DFT results

vdW-DF3-opt2 predicts that Na2KP (010) (No. 59) (9.6 Å film) has a theoretical smallest direct gap of 0.341 eV. PBEsol+D3(BJ) gives sulfur-site chlorine (Cl_S) (site 3 of 7) in P2S7 (No. 2) (1 in 28) a net spin moment of the cell of 1 μB and a largest spin moment on one atom of 0.317 μB. r²SCAN+rVV10 predicts that zirconium-site cobalt (Co_Zr) in ZrTe5 (No. 63) (1 in 6) (remark: doubtful) has a substitution energy of 4.70 eV. r2SCAN predicts that ZnHgMgTe3 (010) (No. 8) (4.5 Å film) has an ionization energy of 5.67 eV. HSE06 gives silver-site gold (Au_Ag) in ZnCuAgGeTe4 (No. 82) (1 in 4) a substitution energy of 0.23 eV. r²SCAN+SOC gives Ca4Sr4Ba5 (No. 2) a density of states within about 0.4 eV of the Fermi level of 1.338 states/eV per atom. r2SCAN predicts that AlNiRh2 (No. 225) has a density of states within about 0.2 eV of the Fermi level of 0.803 states/eV per atom, a mean Fermi velocity of 2.388 10⁵ m/s, a spin polarisation near the Fermi level of -80.64 % and a largest spin moment on one atom of 1.097 μB. HSE06 gives Al3GaPSb3 (11-20) (No. 160) (8.5 Å film) a theoretical band gap of 1.46 eV. mTASK gives CdBeSe2 (100) (No. 31) (11.7 Å film) an ionization energy of 6.10 eV. r²SCAN+rVV10 gives CdPb4STe4 (11-20) (No. 166) (8.8 Å film) (remark: doubtful: it includes the strain energy of another functional's geometry) a surface energy of 0.36 J/m2. PET-MAD-S 1.6+D3(BJ) (machine-learned potential) predicts that AgScF4 (No. 14) has a volume of 14.0 Å³/atom. SOGGA gives YbH2O2Cl (010) (No. 11) (5.3 Å film) (remark: doubtful: it includes the strain energy of another functional's geometry) a surface energy of 0.63 J/m2. r2SCAN predicts that a neutral Sn interstitial in NiSn2 (Fm-3m) (24-atom cell, Sn-rich) (remark: doubtful) has a formation energy of 4.32 eV. r²SCAN+rVV10 gives Tl2CO3 (001) (No. 12) (6.4 Å film) a surface energy of 0.23 J/m2. HSE06 gives NaAlSe2 (C2/m) a lattice constant a of 6.464 Å, a lattice constant b of 13.71 Å, a lattice constant c of 6.215 Å, a density of 2.754 g/cm³, a mean distance to the nearest neighbour of 2.520 Å and a β of the conventional cell of 114.4 °. PBEsol predicts that Pd2MoGe3 (010) (No. 26) (9.3 Å film) has a surface energy of 2.36 J/m2. LDA predicts that a neutral selenium vacancy (V_Se) (next to 3 Cd and 1 Zn) in ZnCdSe2 (No. 31) (32-atom cell) has a theoretical widest gap near the Fermi level of 1.541 eV and a theoretical gap between filled and empty levels of 1.541 eV. In the lab, undoped ZnCdSe2 (alloy, F-43m) shows a band gap of 2.1 eV (experimental value quoted from Adachi's 2009 compilation). PBEsol predicts that MgAu2AgAl2 (P-3m1) has a bulk modulus of 108 GPa. PET-OMAD-S (machine-learned potential) predicts that the (001) surface of Ba2SnTe3 (C2/c) (4.5 Å film) has a surface energy of 0.40 J/m2. r²SCAN+SOC gives the (010) surface of La4RuIr (Cmmm) (14.2 Å film) a surface energy of 0.73 J/m2. vdW-DF3-opt1 gives a (100) film of ZrPd2Cu (about 8 Å thick ({110} on the underlying tetragonal axes), with Au for the outermost Cu) a density of states within about 0.2 eV of the Fermi level of 0.828 states/eV per atom. HSE06 predicts that a neutral hydrogen self-interstitial (H_i) in CoBaKH6 (No. 216) (36-atom cell, from the pure elements) (remark: doubtful: it includes the strain energy of another functional's geometry) has a formation energy of 1.40 eV. LDA gives WAlO4 (Cmmm) a density of states within about 0.2 eV of the Fermi level of 0.204 states/eV per atom. AM05 gives Cu2Fe2Co2SnGe3 (Pmm2) a net magnetic moment of 0.13 μB/atom.